DFT results

| Crystal | Symmetry | System | experiment | Functional | Remark | Result |
|---|---|---|---|---|---|---|
| ZnHgMg2Te4 | R3m, #160 | (11-20) surface plane, 11.4 Å film | - | DFT-PBE | - | IP 5.3 eV |
| InGaN2 | Cm | (010) surface, 6.7 Å film | In0.5Ga0.5N (alloy, wurtzite, P63mc): band gap = 1.75 eV (film, 295 K, optical absorption) | r2SCAN+D3(BJ) | - | theoretical direct band gap 1.217 eV |
| rock-salt hafnium carbide | Fm-3m, #225 | - | formation enthalpy = -230.3 kJ/mol (B1, 298 K) | DFT (LDA) | - | formation enthalpy -1.0 eV/atom |
| 1T-titanium diselenide | - | sheet, 1 layer | - | PBE+D3(BJ) | - | cleaving energy 0.6 J m⁻² |
| AgIrSi2 | Pmn2_1, #31 | (100) surface plane, 7.1 Å film | - | DFT (r2SCAN) | - | theoretical band gap 0.0 eV |
| C15 V2Zr | Fd-3m, #227 | Nb-on-Zr substitution (Nb_Zr), 1 in 8 | - | DFT-PBEsol | - | electronic density of states near the Fermi level (within about 0.4 eV) 1.721 states/eV per atom |
| Ni3Cu | Pm-3m, #221 | (111) surface plane, 4.0 Å film | - | DFT (r2SCAN) | doubtful | work function 5.0 eV |
| ScCuAsCl | R3m, #160 | - | - | optB88-vdW | - | mean atomic volume 23 Å³/atom |
| Cr2IBr5 | - | sheet | - | DFT-PBEsol | - | maximum site-projected spin moment 2.751 μ_B |
| Ta | Im-3m | (111) surface, 9.6 Å film | Ta (Im-3m): mean surface energy = 2.5 J/m² (solid-vapor, at the melting point) | DFT (LDA) | - | surface energy σ 3.1 J m⁻² |
| vacancy-ordered double perovskite rubidium hexachlorostannate | Fm-3m, #225 | - | a = 10.096 Å (K2PtCl6 type) | DFT-PBEsol | - | crystal density 3.249 g/cm³; average distance from each atom to its closest neighbor 2.695 Å; a-axis length 10.09 Å; nearest-neighbor distance averaged over Cl atoms 2.445 Å |
| stannite Cu2CdSnS4 | I-42m | P substituting for S, 1 in 16 | - | DFT (r2SCAN) | - | substitution energy 1.3 eV |